Relaxed structures from a DFT study of Pt on Sb's site in Sb2S3 (Pnma)

They can include metastable forms and reference structures, such as a clean host or a free molecule. Learned potentials proposed many of the starting structures, and made any amorphous part.

A periodic cell (PtS36Sb23, charge +1), relaxed in DD-RSH-CAM:
60
Lattice="0 0 -11.2231 0 -11.4668 0 -11.522 0 0" pbc="T T T"
Sb -3.497 -10.344 -11.208
Sb -1.623 -6.967 -10.563
Sb -9.397 -6.898 -10.56
Sb -5.495 -7.039 -10.485
S -10.415 -0.851 -10.529
S -2.232 -1.497 -10.154
S -5.866 -1.546 -10.044
S -1.411 -9.371 -9.787
S -9.573 -9.255 -9.762
S -5.589 -9.261 -9.454
Sb -0.166 -2.248 -9.022
S -3.557 -6.502 -8.756
S -7.557 -6.371 -8.782
S -11.335 -6.331 -8.787
Sb -3.996 -2.665 -8.847
Sb -7.712 -2.458 -8.631
S -3.992 -0.63 -7.336
S -0.208 -0.466 -7.265
S -7.939 -0.409 -7.311
Sb -3.653 -8.397 -7.153
Sb -11.341 -8.272 -7.152
Sb -7.527 -8.316 -7.233
S -6.153 -3.338 -6.823
S -2.041 -3.485 -6.567
S -9.775 -3.448 -6.501
S -5.582 -7.338 -5.988
S -9.42 -7.167 -5.952
S -1.758 -7.222 -5.93
Sb -2.176 -1.223 -5.604
Sb -5.997 -1.149 -5.617
Sb -9.89 -1.18 -5.522
Sb -0.203 -4.513 -4.932
Sb -7.966 -4.552 -4.771
Sb -3.986 -4.648 -4.686
S -7.577 -10.045 -4.467
S -11.342 -9.948 -4.532
S -3.614 -10.133 -4.42
S -4.13 -2.32 -3.965
S -7.811 -2.294 -3.825
S -0.172 -2.325 -3.817
Sb -9.442 -8.839 -3.281
Sb -5.596 -9.048 -3.196
Sb -1.727 -8.951 -3.227
S -9.749 -5.182 -3.078
S -2.125 -5.184 -3.087
S -5.893 -5.238 -3.024
S -5.582 -11.037 -1.738
S -9.556 -10.778 -1.673
S -1.428 -10.877 -1.556
Sb -9.762 -3.138 -1.627
Sb -5.909 -3.248 -1.513
Sb -2.098 -3.19 -1.488
S -11.338 -7.994 -1.058
S -7.442 -8.082 -1.005
S -3.659 -8.107 -0.996
S -0.155 -4.262 -0.36
S -7.865 -4.201 -0.281
S -3.949 -4.337 -0.242
Pt -11.198 -10.097 -0.092
Sb -7.475 -10.337 -0.021

A periodic cell (PtS36Sb23, net moment 1 μB), relaxed in DD-RSH-CAM:
60
Lattice="0 0 -11.2231 0 -11.4668 0 -11.522 0 0" pbc="T T T"
Sb -9.646 -6.844 -10.658
Sb -1.862 -6.85 -10.648
Sb -5.75 -6.959 -10.445
S -5.792 -1.456 -10.136
S -9.61 -1.418 -10.135
S -1.977 -1.437 -10.129
S -9.833 -9.209 -9.835
S -1.664 -9.203 -9.824
S -5.771 -9.194 -9.461
Sb -3.869 -2.551 -8.902
Sb -7.714 -2.54 -8.91
Sb -0.026 -2.492 -8.896
S -3.784 -6.375 -8.766
S -11.505 -6.273 -8.836
S -7.726 -6.35 -8.771
S -7.698 -0.567 -7.347
S -3.865 -0.574 -7.347
S -0.016 -0.53 -7.343
Sb -7.678 -8.281 -7.232
Sb -3.817 -8.305 -7.208
Sb -11.499 -8.21 -7.215
S -9.617 -3.44 -6.572
S -5.772 -3.446 -6.567
S -1.919 -3.44 -6.579
S -5.742 -7.291 -5.974
S -9.584 -7.156 -5.961
S -1.897 -7.163 -5.974
Sb -9.623 -1.183 -5.623
Sb -5.788 -1.194 -5.613
Sb -1.953 -1.185 -5.622
Sb -7.689 -4.543 -4.837
Sb -3.837 -4.543 -4.835
Sb 0.001 -4.525 -4.834
S -0.01 -9.983 -4.556
S -7.747 -10.078 -4.46
S -3.773 -10.083 -4.475
S -7.688 -2.299 -3.869
S -3.853 -2.295 -3.875
S -0.01 -2.289 -3.848
Sb -9.631 -8.914 -3.28
Sb -1.909 -8.917 -3.288
Sb -5.768 -9.033 -3.213
S -9.597 -5.151 -3.089
S -5.757 -5.187 -3.105
S -1.925 -5.152 -3.088
S -5.736 -10.994 -1.736
S -9.851 -10.794 -1.586
S -1.677 -10.793 -1.576
Sb -9.58 -3.152 -1.586
Sb -5.75 -3.201 -1.572
Sb -1.92 -3.157 -1.577
S -11.513 -7.673 -1.157
S -7.652 -8.06 -1.036
S -3.856 -8.053 -1.015
S -7.67 -4.26 -0.317
S -3.825 -4.266 -0.311
S -11.505 -4.193 -0.305
Pt -11.519 -9.938 -0.131
Sb -7.777 -10.291 -0.013
Sb -3.742 -10.293 -0.011

A periodic cell (PtS36Sb23, charge -1), relaxed in DD-RSH-CAM:
60
Lattice="0 0 -11.2231 0 -11.4668 0 -11.522 0 0" pbc="T T T"
Sb -9.728 -6.93 -10.824
Sb -1.795 -6.931 -10.809
Sb -5.757 -6.925 -10.304
S -5.787 -1.473 -10.103
S -9.583 -1.42 -10.112
S -1.997 -1.437 -10.105
S -9.872 -9.255 -9.893
S -1.642 -9.245 -9.883
S -5.774 -9.193 -9.419
S -11.512 -6.278 -8.911
Sb -7.707 -2.561 -8.882
Sb -3.868 -2.576 -8.878
Sb -0.023 -2.492 -8.908
S -7.671 -6.298 -8.719
S -3.823 -6.334 -8.73
S -0.013 -0.52 -7.355
Sb -11.503 -8.163 -7.267
S -7.703 -0.563 -7.344
S -3.851 -0.575 -7.345
Sb -3.815 -8.263 -7.206
Sb -7.678 -8.233 -7.218
S -9.62 -3.435 -6.561
S -5.769 -3.417 -6.569
S -1.906 -3.436 -6.567
S -9.612 -7.122 -5.965
S -1.879 -7.137 -5.975
S -5.736 -7.322 -5.898
Sb -9.622 -1.165 -5.631
Sb -5.784 -1.174 -5.598
Sb -1.946 -1.168 -5.631
Sb -11.517 -4.513 -4.813
Sb -7.683 -4.523 -4.833
Sb -3.833 -4.519 -4.832
S -7.765 -10.093 -4.451
S -3.761 -10.109 -4.463
S -0.011 -10.037 -4.544
S -7.679 -2.27 -3.881
S -3.855 -2.264 -3.886
S -0.003 -2.275 -3.831
Sb -5.771 -9.081 -3.199
Sb -9.659 -8.989 -3.21
Sb -1.89 -9.004 -3.218
S -5.754 -5.165 -3.1
S -9.566 -5.11 -3.085
S -1.947 -5.104 -3.086
S -5.745 -11.04 -1.728
S -9.851 -10.904 -1.575
S -1.69 -10.909 -1.564
Sb -5.747 -3.186 -1.552
Sb -9.559 -3.1 -1.579
Sb -1.932 -3.097 -1.573
S -11.51 -7.338 -1.336
S -7.682 -8.111 -1.072
S -3.84 -8.104 -1.049
S -7.663 -4.254 -0.316
S -3.822 -4.256 -0.313
S -11.505 -4.074 -0.283
Pt -0.006 -10.124 -0.117
Sb -7.81 -10.315 -0.009
Sb -3.728 -10.316 -0.004

A periodic cell (PtS36Sb23, charge -2, net moment 1 μB), relaxed in DD-RSH-CAM:
60
Lattice="0 0 -11.2231 0 -11.4668 0 -11.522 0 0" pbc="T T T"
Sb -1.762 -6.873 -10.583
Sb -9.528 -6.821 -10.513
Sb -5.622 -6.921 -10.311
S -9.634 -1.427 -10.151
S -5.799 -1.465 -10.134
S -2.006 -1.491 -10.107
S -1.7 -9.23 -9.936
S -5.718 -9.19 -9.43
S -9.495 -8.965 -9.311
Sb -3.896 -2.606 -8.899
Sb -7.742 -2.53 -8.919
Sb -0.043 -2.54 -8.919
S -3.702 -6.348 -8.685
S -0.104 -6.192 -8.745
S -7.396 -6.146 -8.6
Sb -7.679 -8.242 -7.366
S -7.708 -0.57 -7.36
S -3.879 -0.617 -7.353
S -0.019 -0.575 -7.36
Sb -0.043 -8.205 -7.266
Sb -3.781 -8.275 -7.058
S -9.617 -3.473 -6.587
S -5.79 -3.466 -6.569
S -1.929 -3.46 -6.607
S -9.637 -7.202 -6.029
S -5.617 -7.231 -5.83
S -1.867 -7.193 -5.824
Sb -9.618 -1.2 -5.641
Sb -5.749 -1.193 -5.599
Sb -1.941 -1.22 -5.628
Sb -7.719 -4.566 -4.88
Sb -3.901 -4.6 -4.871
Sb -0.04 -4.584 -4.832
S -11.495 -10.138 -4.606
S -7.768 -10.124 -4.577
S -3.971 -10.139 -4.564
S -7.706 -2.332 -3.882
S -3.853 -2.323 -3.902
S -0.037 -2.322 -3.872
Sb -9.626 -9.028 -3.373
Sb -5.782 -9.036 -3.316
Sb -1.836 -9.262 -3.078
S -9.62 -5.16 -3.108
S -5.772 -5.179 -3.118
S -1.94 -5.196 -3.099
S -2.023 -11.297 -1.727
S -5.912 -10.96 -1.707
S -9.837 -10.808 -1.646
Sb -5.754 -3.178 -1.599
Sb -1.934 -3.189 -1.61
Sb -9.583 -3.145 -1.616
S -3.878 -8.14 -1.14
S -7.723 -7.947 -0.921
S -11.264 -7.557 -0.925
Pt -0.389 -9.788 -0.785
S -7.671 -4.244 -0.354
S -3.859 -4.27 -0.333
S -11.505 -4.171 -0.314
Sb -3.887 -10.315 -0.046
Sb -7.906 -10.216 -0.029

A periodic cell (PtS36Sb23, charge -3), relaxed in DD-RSH-CAM with forces of up to 0.12 eV/Å left:
60
Lattice="0 0 -11.2231 0 -11.4668 0 -11.522 0 0" pbc="T T T"
Sb -3.659 -10.233 -11.203
Sb -1.772 -6.888 -10.57
Sb -9.488 -6.862 -10.459
Sb -5.62 -6.912 -10.266
S -9.63 -1.489 -10.125
S -5.821 -1.507 -10.137
S -2.016 -1.485 -10.12
S -1.679 -9.18 -9.743
S -5.662 -9.164 -9.372
S -9.504 -8.986 -9.27
Sb -7.746 -2.589 -8.893
Sb -3.909 -2.603 -8.892
Sb -0.062 -2.564 -8.923
S -0.067 -6.167 -8.725
S -3.74 -6.266 -8.642
S -7.4 -6.15 -8.55
S -7.714 -0.59 -7.379
S -3.894 -0.611 -7.371
S -0.035 -0.587 -7.374
Sb -11.506 -8.176 -7.266
Sb -7.691 -8.241 -7.292
Sb -3.787 -8.237 -7.089
S -9.633 -3.458 -6.608
S -5.794 -3.459 -6.577
S -1.952 -3.461 -6.612
S -9.614 -7.178 -5.972
S -5.625 -7.229 -5.798
S -1.864 -7.159 -5.845
Sb -9.614 -1.187 -5.656
Sb -1.951 -1.216 -5.632
Sb -5.772 -1.14 -5.591
Sb -7.754 -4.565 -4.903
Sb -3.962 -4.586 -4.912
Sb -0.087 -4.592 -4.833
S -4.074 -10.236 -4.672
S -7.758 -10.166 -4.622
S -0.062 -10.163 -4.64
S -7.733 -2.327 -3.9
S -3.874 -2.324 -3.907
S -0.048 -2.318 -3.886
Sb -5.88 -9.134 -3.416
Sb -1.934 -9.157 -3.224
Sb -9.865 -9.247 -3.064
S -9.632 -5.163 -3.134
S -5.802 -5.173 -3.139
S -1.948 -5.181 -3.107
S -1.97 -11.171 -1.789
S -5.815 -10.975 -1.665
S -9.553 -11.154 -1.569
Sb -9.583 -3.152 -1.629
Sb -5.764 -3.181 -1.612
Sb -1.946 -3.168 -1.627
Pt -0.346 -9.521 -1.163
S -3.813 -8.061 -1.049
S -11.27 -7.36 -0.959
S -7.741 -8.03 -0.912
S -7.676 -4.271 -0.374
S -3.861 -4.277 -0.364
S -0.007 -4.137 -0.315
Sb -7.71 -10.315 -0.038

A periodic cell (PtS36Sb23, charge +2, net moment 1 μB), relaxed in DD-RSH-CAM with forces of up to 0.11 eV/Å left:
60
Lattice="0 0 -11.2231 0 -11.4668 0 -11.522 0 0" pbc="T T T"
Sb -3.727 -10.26 -11.069
Pt -11.331 -9.969 -10.991
Sb -5.723 -6.96 -10.611
Sb -1.892 -6.917 -10.443
Sb -9.555 -6.893 -10.323
S -5.793 -1.47 -10.197
S -9.601 -1.445 -10.165
S -1.968 -1.443 -10.217
S -1.604 -9.255 -9.575
S -9.656 -9.26 -9.543
S -5.689 -9.135 -9.385
Sb -7.702 -2.535 -8.915
Sb -3.861 -2.521 -8.936
Sb -0.026 -2.482 -8.927
S -3.671 -6.35 -8.753
S -11.46 -6.287 -8.659
S -7.774 -6.347 -8.719
Sb -3.977 -8.41 -7.389
S -3.865 -0.55 -7.396
S -7.685 -0.55 -7.368
S -0.025 -0.526 -7.373
Sb -11.375 -8.328 -7.204
Sb -7.717 -8.326 -7.109
S -9.61 -3.424 -6.626
S -5.754 -3.436 -6.608
S -1.933 -3.443 -6.624
S -5.745 -7.239 -6.076
S -1.869 -7.195 -6.083
S -9.552 -7.208 -5.852
Sb -1.946 -1.197 -5.652
Sb -9.614 -1.19 -5.65
Sb -5.781 -1.191 -5.642
Sb -11.513 -4.505 -4.879
Sb -7.7 -4.533 -4.862
Sb -3.853 -4.518 -4.888
S -3.883 -10.091 -4.561
S -0.071 -9.986 -4.567
S -7.806 -10.01 -4.365
Sb -2.03 -8.539 -4.001
S -7.682 -2.286 -3.899
S -3.857 -2.301 -3.882
S -0.015 -2.276 -3.887
Sb -5.797 -8.993 -3.181
Sb -9.745 -8.897 -3.178
S -5.771 -5.232 -3.152
S -1.907 -5.206 -3.158
S -9.602 -5.173 -3.141
S -5.693 -10.969 -1.692
Sb -5.752 -3.282 -1.595
Sb -1.904 -3.264 -1.581
Sb -9.591 -3.218 -1.579
S -0.741 -8.488 -1.52
S -9.772 -10.773 -1.401
S -1.456 -10.437 -1.369
S -7.568 -8.075 -0.922
S -3.853 -8.011 -0.872
S -3.816 -4.357 -0.325
S -11.496 -4.306 -0.329
S -7.685 -4.331 -0.317
Sb -7.643 -10.372 0

A periodic cell (PtS36Sb23, charge +3), relaxed in DD-RSH-CAM:
60
Lattice="0 0 -11.2231 0 -11.4668 0 -11.522 0 0" pbc="T T T"
Sb -3.226 -10.337 -11.18
Sb -1.352 -7.019 -10.564
Sb -5.266 -6.987 -10.486
Sb -9.124 -6.893 -10.476
S -6.677 -0.945 -10.48
S -10.422 -1.031 -10.408
S -2.319 -1.557 -10.053
S -1.189 -9.458 -9.764
S -9.198 -9.411 -9.815
S -5.568 -9.303 -9.592
Sb -8.4 -1.924 -9.097
Sb -0.376 -2.423 -8.854
S -3.416 -6.569 -8.744
S -11.103 -6.507 -8.736
S -7.369 -6.38 -8.715
Sb -4.111 -2.561 -8.597
S -4.293 -0.471 -7.304
S -0.299 -0.499 -7.266
Sb -7.382 -8.366 -7.165
S -8.139 -0.336 -7.246
Sb -3.503 -8.454 -7.137
Sb -11.177 -8.443 -7.074
S -2.383 -3.376 -6.934
S -6.187 -3.463 -6.621
S -9.909 -3.486 -6.537
S -5.4 -7.365 -5.957
S -1.595 -7.368 -5.925
S -9.306 -7.253 -5.895
Sb -6.184 -1.25 -5.569
Sb -2.357 -1.201 -5.618
Sb -10.034 -1.228 -5.541
Sb -8.06 -4.48 -5.014
Sb -4.222 -4.603 -4.735
Sb -0.331 -4.604 -4.715
S -7.392 -9.969 -4.48
S -11.168 -10.039 -4.433
S -3.443 -10.169 -4.306
S -4.171 -2.289 -3.915
S -0.459 -2.307 -3.909
S -7.989 -2.36 -3.782
Sb -9.258 -8.812 -3.302
Sb -5.42 -8.925 -3.226
Sb -1.537 -8.946 -3.165
S -5.997 -5.265 -3.099
S -10.007 -5.234 -3.133
S -2.255 -5.226 -3.037
S -5.525 -10.935 -1.759
Sb -6.066 -3.253 -1.653
S -9.248 -10.817 -1.563
Sb -9.932 -3.21 -1.65
S -1.195 -10.904 -1.489
Sb -2.237 -3.254 -1.455
S -7.282 -7.881 -1.136
S -11.121 -8.076 -1.003
S -3.457 -8.098 -0.97
S -8.026 -4.203 -0.353
S -4.163 -4.263 -0.224
S -0.266 -4.276 -0.25
Sb -7.207 -10.121 -0.142
Pt -10.925 -10.164 -0.033
